FePO4 (space group Cc) / r2SCAN+U / computed least direct gap: 3.26 eV
AgNO (space group C2/m) / DFT-HSE06 / computed least direct gap: 3.04 eV
MgS2O7 (space group Cm) / DFT-HSE06 / computed least direct gap: 7.31 eV / density: 2.01 g/cm³
CrCaF4 (space group I4/mcm) / r2SCAN+U / computed least direct gap: 3.08 eV
matlockite-type BiOBr / DFT-HSE06 / computed least direct gap: 3.34 eV; vs measured: smallest direct gap = 3.0 eV (293 K, optical absorption)
HfCuNaSe3 (space group Pnma) / DFT-HSE06 / computed least direct gap: 1.11 eV / computed band gap with spin-orbit coupling: 1.08 eV; vs measured: HfCuNaSe3 (P21/m): band gap = 1.3 eV (powder, diffuse reflectance)
PdRb2I5Br (space group P4212) / DFT-HSE06 / computed least direct gap: 0.95 eV
PdFeLiF6 (space group P-31c) / DFT-r2SCAN / computed least direct gap: 2.00 eV
ReMnF6 (space group C2/m) / r2SCAN+U / computed least direct gap: 3.60 eV
Na2N2O5 (space group P1) / DFT-PBEsol / computed least direct gap: 2.68 eV
SnRa2Br3Cl3 (space group P212121) / HSEsol / computed least direct gap: 4.46 eV / computed band gap with spin-orbit coupling: 4.29 eV / density: 5.35 g/cm³ / energy above competing phases: 19 meV/atom
Cs2PdAs2 (space group Cmcm) / DFT-HSE06 / computed least direct gap: 1.86 eV
ZrRb2F6 (space group P-3m1) / DFT-HSE06 / computed least direct gap: 9.14 eV
HfCaO3 (space group Pnma) / DFT-HSE06 / computed least direct gap: 5.49 eV
V2ScCsO7 (space group R3m) / DFT-r2SCAN / computed least direct gap: 3.17 eV
CoMgH7 (space group C2/c) / DFT-PBEsol / computed least direct gap: 2.92 eV
Y2LuO4F (space group R-3m) / DFT-HSE06 / computed least direct gap: 5.55 eV / density: 6.59 g/cm³ / energy above competing phases: 166 meV/atom
Mo3Li4Cs2O12 (space group P1) / DFT-r2SCAN / computed least direct gap: 4.95 eV
half-Heusler PbPtZr / DFT-HSE06 / computed least direct gap: 2.04 eV
Cr(OH)S (space group I41md) / DFT-PBE / computed least direct gap: 1.57 eV
K3As11 (space group R3) / DFT-HSE06 / computed least direct gap: 1.93 eV
AlZn2PN4 (space group I-42m) / r2SCANh / computed least direct gap: 4.13 eV / density: 4.94 g/cm³ / energy above competing phases: 34 meV/atom
rhombohedral β-CuSCN / r2SCANh / computed least direct gap: 3.51 eV / density: 2.94 g/cm³ / energy above competing phases: 271 meV/atom; vs measured: CuSCN (phase not stated): density = 2.85 g/cm³ (described as amorphous powder); CuSCN (rhombohedral beta-CuSCN, R3m): smallest direct gap = 3.84 eV (film, UV-vis absorption)
MoNiNaF6 (space group R3) / r2SCAN+U / computed least direct gap: 3.86 eV
CuAcCl4 (space group I41/a) / DFT-HSE06 / computed least direct gap: 4.58 eV
Li3TaO4 (space group Pmn21) / DFT-HSE06 / computed least direct gap: 7.24 eV; vs measured: Li3TaO4 (alloy, Fm-3m): smallest direct gap = 4.95 eV (diffuse reflectance)
AgLuO2 (space group P63/mmc) / r2SCANh / computed least direct gap: 3.67 eV / density: 8.39 g/cm³
Cu2PdCl4 (space group C2/m) / HSEsol / computed least direct gap: 1.71 eV / density: 4.31 g/cm³ / energy above competing phases: 17 meV/atom
KSb4F13 (space group I-4) / DFT-HSE06 / computed least direct gap: 6.34 eV
TlSbO3 (space group Fd-3m) / DFT-HSE06 / computed least direct gap: 1.30 eV
Ag3La3Sb4 (space group I-43d) / DFT-HSE06 / computed least direct gap: 0.93 eV
cubic TaBiBa2O6 / DFT-HSE06 / computed least direct gap: 3.72 eV; vs measured: TaBiBa2O6 (R-3): band gap = 3.2 eV (film, 40 nm, optical absorption)